CaTeO3 [P21, monoclinic], (101) face by DFT-r2SCAN => surface energy per unit area 0.38 J/m²
Ti11IrB24 [R-3m, rhombohedral] by DFT-r2SCAN => calculated band gap 0.00 eV
TaV2C [Cmcm], (010) surface by r2SCAN+rVV10 => surface energy per unit area 3.15 J/m²
Ti3Ga2N [P4132], (221) surface by DFT-r2SCAN => surface energy per unit area 2.00 J/m²
Zr3InC [Cmcm, orthorhombic] by DFT-r2SCAN => theoretical density 6.94 g/cc, energy above the convex hull of competing phases -11 meV atom⁻¹, crystal binding energy relative to isolated atoms 6.10 eV/atom, density of states at the Fermi level 0.61 per eV per atom
ZrPd2Al5 [I4/mmm, tetragonal], (101) face by DFT-r2SCAN => surface energy per unit area 1.68 J/m²
SnGeO4 [P-421m] by r2SCAN+rVV10 => theoretical density 6.68 g/cc, energy above the convex hull of competing phases 40 meV atom⁻¹, crystal binding energy relative to isolated atoms 5.04 eV/atom
MgTeO4 [P2/c, monoclinic] by DFT-r2SCAN => ε∞ (r2SCAN) 3.60
LuAgSe2 [P212121, orthorhombic], neutral Se vacancy defect (VSe) by r2SCAN+rVV10 => ΔM_tot per vacancy 0.00 μB
spinel ZnV2O4 by DFT-r2SCAN (remark: the magnetic order is undecided) => max. atomic moment 1.44 μB, magnetic polarization J 0.00 T; vs experimental value: ordered moment = 0.65 μB (for V, in the slightly tetragonal phase below 51 K, at 1.8 K, by neutron diffraction, on a powder)
L12 Cu3Au [Pm-3m], (111) surface by BEEF-vdW, on RPBE's structures => ΔE_ads of S* (DFT, BEEF-vdW) -1.14 eV
KNaLaNbO5 [P4/nmm, tetragonal] by DFT-HSE06 => magnetic moment per atom 0.00 Bohr magnetons per atom
Rb24Pb7SbF48 [P1] by DFT-r2SCAN => calculated band gap 0.51 eV
zinc-blende AlAs [F-43m] by DFT-HSE06 => magnetic moment per atom 0.00 Bohr magnetons per atom
Bi2SnSe4 [R-3m, rhombohedral] by r2SCAN+rVV10 => theoretical density 7.11 g/cc, energy above the convex hull of competing phases 10 meV atom⁻¹, crystal binding energy relative to isolated atoms 3.21 eV/atom
Ni2GaGe3 [C2221, orthorhombic] by DFT-r2SCAN => average volume per atom 14.5 Å^3/atom
ZnCo3Fe8O16 [P-4m2], neutral O vacancy, O-rich by r2SCAN+U => defect formation enthalpy ΔHf 4.36 eV
SrYBiSe4 [P2/m, monoclinic] by r2SCAN+rVV10 => theoretical density 5.50 g/cc, crystal binding energy relative to isolated atoms 4.41 eV/atom
LaAu2Al2 [P4/nmm, tetragonal] by DFT-r2SCAN => formation energy from the elements -0.83 eV/atom
ZrTiTe3 [P21/m, monoclinic], (10-1) face by RPBE => ΔE_H (RPBE) 0.42 eV
Sr2ScO3 [Immm, orthorhombic] by DFT-r2SCAN => shear modulus μ 73 GPa, E 181 GPa
Ni3O4 [Cmmm, orthorhombic], (201) face by the study of adsorption in HSE06+D4 (starting from r2SCAN's structures) => E_ads of OH (HSE06+D4) 1.791 eV
AuGaTe [P21/c, monoclinic] by DFT-r2SCAN => magnetic moment per atom 0.00 Bohr magnetons per atom
La5Ru3Ga2 [I213, cubic], (321) face by DFT-r2SCAN => surface energy per unit area 1.02 J/m²
Ti4Zn2N [Fd-3m, cubic], (111) face by r2SCAN+rVV10 => surface energy per unit area 2.24 J/m²
Nb2Mo [I4/mmm, tetragonal], (112) face by DFT-r2SCAN => surface energy per unit area 2.71 J/m²
rock salt PbTe, pair: Pb Te by PET-MAD scaled to r2SCAN+rVV10, in a cluster expansion on structures that the potential relaxed and DFT didn't (remark: or higher) => order–disorder Tc (MLIP cluster expansion, rescaled to DFT) 4000 K, DFT-scaled temperature for complete loss of chemical long-range order from an MLIP cluster expansion (CE) 4000 K
Y2NiIr3 [R-3m, rhombohedral], (01-15) face, no spin by DFT-r2SCAN => work function Φ 3.82 eV
Y2CuSb4 [C2/m, monoclinic] by r2SCAN+rVV10 => formation energy from the elements -0.79 eV/atom
Ga8BiAs7 [F-43m, cubic] by HSEsol => average volume per atom 23.3 Å^3/atom
Ta6Mo5Pt [Immm, orthorhombic] by DFT-r2SCAN => shear modulus μ 106 GPa, E 279 GPa
LaSi3N5 [P212121, orthorhombic] by DFT-HSE06 => calculated band gap 4.72 eV; vs experimental value: optical gap = 4.5 eV (as the onset of absorption, at an unstated temperature, by diffuse reflectance)